tetragonal BeAl$_2$SiN$_4$ (I$\bar{4}$2m) | r2SCAN meta-GGA | wavenumber of the lowest-lying optical phonon at the Brillouin zone centre (negative if imaginary): 386.6 cm^-1 | directionally averaged lattice thermal conductivity κ$_L$ at 300 K: 106.1 W/mK | lattice contribution to the thermal conductivity normal to the c axis at 300 K: 101.2 W/mK | direction-averaged lattice contribution to the thermal conductivity at 300 K with every element isotopically pure: 107.3 W/mK
MoAlSb (I4mm) | HSE06 hybrid DFT (remark: doubtful: it includes the strain energy of another functional's geometry) | ΔH$_f$: -0.22 eV/atom
tetragonal YLuHgO$_2$ (I4mm) | r2SCAN meta-GGA | ΔH$_f$: -2.73 eV/atom
ceria (CeO$_2$) | SevenNet-l3i5 (machine-learned potential) | average volume per atom: 13.6 Å^3/atom [measured: volume 13.18 Å³/atom (298 K, diffraction)]
tetragonal Cd$_5$S$_4$Se (I$\bar{4}$) | DFT-LDA | theoretical energy gap: 0.75 eV
tetragonal NbMoRhAl (P4mm) | DFT (PBEsol) | electronic DOS in a window of about ±0.2 eV centered on the Fermi energy: 0.835 states/eV per atom | average electron speed at the Fermi level: 2.961 10⁵ m/s | ħω_p (directional average): 4.194 eV | basal-plane Drude plasma energy ħω_p: 4.568 eV | intraband plasma energy for polarisation parallel to the c axis: 3.322 eV | direction-averaged resistivity scaling figure of merit (ρ$_{0λ}$): 10.13 10⁻¹⁶ Ω m²
orthorhombic LaYCo (Immm), [100] axis strained uniaxially by -0.8% | r2SCAN meta-GGA | lattice parameter a: 3.590 Å | length of lattice vector b: 7.238 Å | c: 11.99 Å | D$_{calc}$: 6.116 g/cm3 | mean NN distance: 2.674 Å | minimum first-shell coordination distance d$_{min}$ of La: 2.600 Å
triclinic Ti$_5$Ta (P$\bar{1}$) | DFT (PBEsol) | average volume per atom: 16.8 Å^3/atom
rhombohedral Al$_4$NP$_2$As (R3m) | r2SCAN meta-GGA (remark: doubtful: the gap is so narrow that the bands may be inverted) | directionally averaged hole effective mass (harmonic mean): 0.324 m0
wurtzite MgSe (P6$_3$mc), under biaxial strain of +1.2% in the (10$\bar{1}$0) plane | RS-DDH | theoretical energy gap: 4.03 eV [measured: unstrained MgSe (zinc blende, F-43m): band gap 4.05 eV (300 K)]
ZrTe (P-6m2), +2.4% biaxial strain in the (10-10) plane, other dimensions held | DFT-LDA | wavenumber of the lowest-lying optical phonon at the Brillouin zone centre (negative if imaginary): 183.9 cm^-1
tetragonal PbSe$_2$ (I4/mcm) | TPSS | ΔH$_f$: -0.39 eV/atom
orthorhombic BaMgO$_2$ (Pnma) | DFT-LDA | effective mass of electrons: 0.52 m0
B19 NbPt, [001] axis strained uniaxially by +1.6% | HSE06 hybrid DFT | average volume per atom: 16.1 Å^3/atom
ZnO2 (Pa-3) | r2SCAN meta-GGA | directionally averaged lattice thermal conductivity κ$_L$ at 300 K: 12.64 W/mK | direction-averaged lattice contribution to the thermal conductivity at 300 K with every element isotopically pure: 12.93 W/mK
Sr2CdAsSb (Cmc21), +1.5% biaxial strain in the (010) plane | r2SCAN meta-GGA | wavenumber of the lowest-lying optical phonon at the Brillouin zone centre (negative if imaginary): 50.31 cm^-1